Computed values

formula, symmetry, case, functional, calculated band gap Eg [eV], experiment
Fr2AsOF5, I4mm, external pressure of 3 GPa, GGA-PBEsol, 2.96, -
Fe2IrB3, R32, -, HSE, 0.00, -
rutile stannic oxide, -, -, WC, 0.87, band gap 3.54 eV
TcPt3O6, Cmmm, under biaxial strain of +3% in the (010) plane, vdW-DF3-opt1, 0.00, -
Mn6BGe2, P-62m, -, PBEsol+DMFT, 0.00, -
ZnLi2SiTe4, I-42m, -, HSE, 1.80, -
C4N5S3, P-1, -, r2SCAN+rVV10, 0.00, -
RbCuWO4, I-4, under biaxial strain of -1.5% in the (001) plane, HSE, 3.18, -
1T-hafnium(IV) selenide, -, applied [11-20]–[1-100] shear of +2.25%, ωB97X, 5.21, unstrained HfSe2 (P-3m1): band gap 1.1 eV
In2AlGaS4, P1, same cell size and shape as In2AlGaSe4, DFT-LDA, 0.87, -
Ba2ReNiO6, Fm-3m, -, HSE, 0.00, -
CsZnP, P-6m2, "-2.4% [1-100] uniaxial strain, lateral dimensions fixed", HSE, 1.36, -